DFT results

With PBE+D3(BJ), we obtain for WTi$_2$NbS$_8$ [P-6m2, hexagonal] (remark: doubtful: the average over energy may be far from the value at the Fermi level itself, and can even change the other way) a density of states within about 0.4 eV of the Fermi level of 0.390 states/eV per atom.
With LDA, we obtain for alpha-Ga$_4$GeO$_8$ [C2/m, monoclinic] (+2.25% [010]/[001] shear strain) a hole mass (harmonic mean over directions) of 3.027 m_e.
Calculations on ZrSn$_2$N$_4$ [R3m, rhombohedral] with GGA-PBEsol yield a mean electron effective mass of 0.17 m_e.
With LDA, we obtain for La$_2$ScV [Pmm2, orthorhombic] a volume of 24 Å³/atom.
With PBE0@PBE, we obtain for a sheet of Ge2SeTe (-1% uniaxial strain in its plane, at right angles to a shortest lattice vector) an ionization energy of 4.7 eV.
Calculations on Sr$_2$ZrO$_4$ [Pbam, orthorhombic] (+0.5% biaxial strain parallel to (010)) with GGA-PBE yield a hole mass (harmonic mean over directions) of 1.401 m_e, an energy relative to the unstrained cell of 0.359 meV/atom and a mean in-plane stress, positive in tension of 0.896 GPa.
Calculations on RuPdZn2 [Pmm2] (-0.5% biaxial strain in the (010) plane) with PET-MAD-S 1.6 (machine-learned potential) yield a volume of 14 Å³/atom.
Calculations on HfNb$_5$N$_6$ [C2/m, monoclinic] (+1.5% [100] uniaxial strain) with GGA-PBE yield a volume of 11 Å³/atom.
Calculations on B3P2As [Cm] with r²SCAN yield a density of 3.812 g/cm³, a mean distance to the nearest neighbour of 1.973 Å, a lattice constant a of 12.15 Å, a lattice constant b of 3.246 Å, a lattice constant c of 7.785 Å and a β of the conventional cell of 106.2 °.
With GGA-PBEsol, we obtain for Ga$_3$N$_2$As [P3m1, trigonal] a density of states within about 0.4 eV of the Fermi level of 0.125 states/eV per atom.
When MgO (Fm-3m) is measured, the volume is 9.44 Å³/atom (diffraction). With GGA-PBEsol, we obtain for magnesium monoxide (MgO) [Fm-3m, cubic] a volume of 9 Å³/atom.
With GGA-PBEsol, we obtain for LaLuAl$_2$O$_6$ [I-42m, tetragonal] (remark: doubtful: it includes the strain energy of another functional's geometry) a formation energy of -3.4 eV/atom.
Experimentally, BaTiO3 (R3m) has a static permittivity of 500 (trigonal, 173 to 203 K, approximate, below 1e8 Hz). Calculations on rhombohedral barium metatitanate with GGA-PBE (remark: doubtful) yield a static dielectric constant of 31.
With PBE+D3(BJ), we obtain for Ga$_6$TeS$_2$Se$_3$ [P321, trigonal] (-1.2% biaxial strain parallel to (0001)) a volume of 24 Å³/atom.
With LDA, we obtain for infinite-layer SrCuO$_2$ [P4/mmm, tetragonal] a formation energy of -2.0 eV/atom.
With GGA-PBE, we obtain for HfTiO4 [Pc] a volume of 11 Å³/atom.
As measured, unstrained PbTe (rocksalt, Fm-3m) has a smallest direct gap of 0.32 eV (300 K, direct). Calculations on rock-salt lead monotelluride (-1.2% [001] uniaxial strain) with PBE0 yield a theoretical smallest direct gap of 1.666 eV.
Measurements on Nd2NiO4 (P42/ncm) find an ordered moment of 3.2 μB (for Nd, at 1.5 K, by neutron diffraction, on a polycrystal). Calculations on Nd$_2$NiO$_4$ [I4/mmm, tetragonal] (-2% biaxial strain parallel to (110)) with LAK yield a largest spin moment on one atom of 2.654 μB.
In the lab, unstrained SiO2 (high-quartz, P6222) shows a = 5.038, c = 5.46 Å. In the lab, unstrained SiO2 (β-quartz, P6222) shows a density of 2.53 g/cm³. With r²SCAN, we obtain for high quartz (silicon(IV) oxide) (+1% biaxial strain parallel to (11-20)) a lattice constant a of 5.087 Å, a lattice constant c of 5.600 Å, a density of 2.410 g/cm³, a mean distance to the nearest neighbour of 1.612 Å, a shortest distance from Si to its first shell of neighbours of 1.610 Å and a longest distance from Si to its first shell of neighbours of 1.614 Å.
With PBE+D3(BJ), we obtain for ordered In$_{0.75}$Ga$_{0.25}$Se$_{0.5}$S$_{0.5}$ [R3m, rhombohedral] a theoretical smallest direct gap of 0.597 eV.
Calculations on Zr3Si3N8 [Imm2] with GGA-PBE yield a volume of 12 Å³/atom.
Calculations on Cd2AsBr [R-3m] with GGA-PBEsol yield a density of states within about 0.2 eV of the Fermi level of 0.221 states/eV per atom and a mean Fermi velocity of 5.817 10⁵ m/s.
With MACE-MPA-0+D3(BJ) (machine-learned potential), we obtain for Sr$_3$ZrTi$_2$O$_9$ [P-3m1, trigonal] a formation energy of -3.4 eV/atom.
With GGA-PBEsol, we obtain for PtIrGeSi [Pm, monoclinic] (in the PtNiGeSi lattice) a density of states within about 0.2 eV of the Fermi level of 0.165 states/eV per atom.